{"formula": "Cd4S3Se", "sg": "I4/mmm", "case": "+2% uniaxial strain along [100], other dimensions held", "xc": "DFT (r2SCAN)", "lowest q = 0 optical phonon frequency ν_opt (minus sign if imaginary) [1/cm]": 40.34}
{"formula": "Pd2ScZn2", "sg": "P-3m1, #164", "xc": "DFT (r2SCAN)", "c-axis resistivity–mean free path product [10⁻¹⁶ Ω m²]": 10.19}
{"formula": "Sr2ScNbO6", "sg": "R-3", "xc": "vdW-DF3-opt2", "V/N [A^3/atom]": 13.1}
{"formula": "Pd2AuSn2", "sg": "P3m1", "xc": "PET-OMat-S (machine-learned potential)", "V/N [A^3/atom]": 20.2}
{"formula": "AgCl6Ta", "sg": "R-3, #148", "case": "-0.75% (0001) biaxial strain", "xc": "BEEF-vdW", "strain energy [meV/atom]": 0.527, "average in-plane stress (σ_xx + σ_yy)/2 (tensile > 0) [GPa]": -0.228}
{"formula": "Pd5Si4Ti", "sg": "P4/mmm, #123", "xc": "r2SCAN+D3(BJ)-ATM", "DOS near E_F (about ±0.2 eV) [states/eV per atom]": 0.476, "spin polarisation in the vicinity of the Fermi level [%]": 2.75, "largest atomic spin magnetic moment [μ_B]": 0.909}
{"formula": "BiKNa2", "sg": "Fm-3m, #225", "xc": "PBEsol+D3(BJ)", "formation energy per atom [eV per atom]": -0.51}
{"formula": "NaGaH4", "sg": "F-43m", "xc": "PBEsol+D3(BJ)", "V/N [A^3/atom]": 12.0, "experimental value": "NaGaH4 (Cmcm): volume 13.32 Å³/atom (diffraction)"}
{"formula": "MoNi", "sg": "Pmma, #51", "xc": "RPA@r2SCAN", "formation energy per atom [eV per atom]": 0.00}
{"formula": "CaLaZn2", "sg": "Fm-3m, #225", "xc": "DFT (r2SCAN)", "DOS near E_F (about ±0.2 eV) [states/eV per atom]": 0.686, "intraband plasma frequency ω_p (isotropic average) [eV]": 4.635, "ρ_0λ averaged over transport directions [10⁻¹⁶ Ω m²]": 12.97}
{"formula": "M-type lutetium orthotantalate", "sg": "C2/c, #15", "xc": "DFT (PBEsol)", "V/N [A^3/atom]": 11.7, "experimental value": "LuTaO4 (P2/c): volume 11.92 Å³/atom (diffraction)"}
{"formula": "Cl2LiTl", "sg": "Cmcm, #63", "case": "+3% (010) biaxial strain", "xc": "HSE06+BSE", "ground-state direct-exciton binding energy [eV]": 0.670, "lowest bright exciton energy [eV]": 4.114, "RI at 589 nm (incl. excitons)": 2.170}